{"formula": "hexagonal CrN2Zr", "sg": "P-6m2", "xc": "DFT (PBE)", "volume [Å³ per atom]": 10.3}
{"formula": "hexagonal RuSi", "sg": "P63/mmc", "xc": "DFT (PBE)", "volume [Å³ per atom]": 14.3}
{"formula": "rhombohedral Li2SnTe6W", "sg": "R3", "xc": "PET-OMat-S (machine-learned potential)", "volume [Å³ per atom]": 31.7}
{"formula": "hexagonal GeN2Zn", "sg": "P-6m2", "xc": "DFT-LDA", "volume [Å³ per atom]": 12.3, "lab value": "GeN2Zn (Pna21): volume 11.40 Å³/atom (diffraction)"}
{"formula": "YAl2Si2", "sg": "P-3m1", "xc": "DFT (PBEsol)", "volume [Å³ per atom]": 19.6, "lab value": "volume 20.06 Å³/atom (diffraction)"}
{"formula": "β-N4Sn3", "sg": "P63/m", "case": "(0001) plane strained biaxially by -2%", "xc": "revPBE+D3(BJ)", "volume [Å³ per atom]": 16.7}
{"formula": "monoclinic LaN8O6Si6Y3", "sg": "Cm", "xc": "MACE-MPA-0 (machine-learned potential)", "volume [Å³ per atom]": 12.3}
{"formula": "orthorhombic N2OSi2", "sg": "Cmc21", "case": "uniaxially strained by +1% along [001]", "xc": "DFT (PBE)", "volume [Å³ per atom]": 12.3, "lab value": "unstrained N2OSi2 (Cmc21): volume 11.81 Å³/atom (diffraction)"}
{"formula": "Hf3ZrO8", "sg": "I-42m", "xc": "r2SCAN meta-GGA", "volume [Å³ per atom]": 11.1}
{"formula": "rhombohedral LaRbS2", "sg": "R-3m", "xc": "r2SCAN meta-GGA", "volume [Å³ per atom]": 30.9, "lab value": "volume 30.54 Å³/atom (293 K, diffraction)"}
{"formula": "orthorhombic ReRu2Si2Y", "sg": "Cmmm", "case": "uniaxially strained by -2% along [100]", "xc": "DFT (PBE)", "volume [Å³ per atom]": 16.2}
{"formula": "monoclinic Al5Co2Ir3", "sg": "C2/m", "xc": "PET-OMat-S (machine-learned potential)", "volume [Å³ per atom]": 13.0}
{"formula": "orthorhombic Al3NbNiRu4Ti", "sg": "Amm2", "xc": "DFT (PBEsol)", "volume [Å³ per atom]": 13.7}
{"formula": "orthorhombic AgCu2Sn", "sg": "Pmm2", "case": "uniaxially strained by -1.5% along [001]", "xc": "DFT (PBEsol)", "volume [Å³ per atom]": 15.3}
{"formula": "orthorhombic MoSi8Ti2Zr", "sg": "C222", "case": "uniaxially strained by -2.4% along [001]", "xc": "SevenNet-0 (machine-learned potential)", "volume [Å³ per atom]": 14.5}
{"formula": "monoclinic Al4As2PSb", "sg": "Pm", "xc": "PBE+D3", "volume [Å³ per atom]": 23.9}
{"formula": "monoclinic HfO4Zr", "sg": "Pc", "xc": "DFT (PBEsol)", "volume [Å³ per atom]": 11.1}
{"formula": "tetragonal Nb3W", "sg": "P4/mmm", "case": "(100) plane strained biaxially by +0.8%", "xc": "revPBE", "volume [Å³ per atom]": 17.9}
{"formula": "trigonal Al2CaGe2", "sg": "P-3m1", "xc": "revTPSS", "volume [Å³ per atom]": 21.4, "lab value": "volume 21.68 Å³/atom (293 K, diffraction)"}
{"formula": "orthorhombic HfO4Ti", "sg": "Pmmn", "case": "pressure: 20 GPa", "xc": "PET-MAD-S 1.6 (machine-learned potential)", "volume [Å³ per atom]": 9.6}
{"formula": "tetragonal BrCa2ClH2", "sg": "P4mm", "xc": "PET-MAD-S 1.6+D3(BJ) (machine-learned potential)", "volume [Å³ per atom]": 17.9}
{"formula": "tetragonal LiO2V", "sg": "I41/amd", "case": "uniaxially strained by -2.4% along [110]", "xc": "MACE-MPA-0 (machine-learned potential)", "volume [Å³ per atom]": 9.6}
{"formula": "hexagonal CuNiSn2", "sg": "P-6m2", "xc": "PET-OMat-S (machine-learned potential)", "volume [Å³ per atom]": 18.3}
{"formula": "Pb2HfZrO6", "sg": "I4mm", "xc": "DFT (PBEsol)", "volume [Å³ per atom]": 14.2}
{"formula": "tetragonal Ba2O6SnTi", "sg": "P4/mmm", "xc": "MACE-MPA-0 (machine-learned potential)", "volume [Å³ per atom]": 13.8}
{"formula": "GdScO3", "sg": "Pnma", "case": "+3% biaxial strain in the (001) plane", "xc": "DFT (PBE)", "volume [Å³ per atom]": 13.3, "lab value": "unstrained GdScO3 (Pnma): volume 12.47 Å³/atom (diffraction)"}
{"formula": "orthorhombic Ge2HfPt", "sg": "Pmn21", "case": "(001) plane strained biaxially by -2%", "xc": "DFT (PBE)", "volume [Å³ per atom]": 17.9}
{"formula": "monoclinic N5Ti2Zr3", "sg": "C2/m", "xc": "MACE-MPA-0 (machine-learned potential)", "volume [Å³ per atom]": 11.3}
{"formula": "SnAl2HfO6", "sg": "P4/mmm", "case": "at 6 GPa", "xc": "PET-OMAD-S (machine-learned potential)", "volume [Å³ per atom]": 9.7}
{"formula": "monoclinic Al3GaN4", "sg": "Cm", "xc": "PET-MAD-S 1.6 (machine-learned potential)", "volume [Å³ per atom]": 10.7}
{"formula": "VTaSe4", "sg": "Cmmm", "xc": "DFT (PBE)", "volume [Å³ per atom]": 22.9}
{"formula": "In3Ga2P5", "sg": "R3m", "case": "-3% biaxial strain in the (0001) plane", "xc": "DFT-LDA", "volume [Å³ per atom]": 21.8}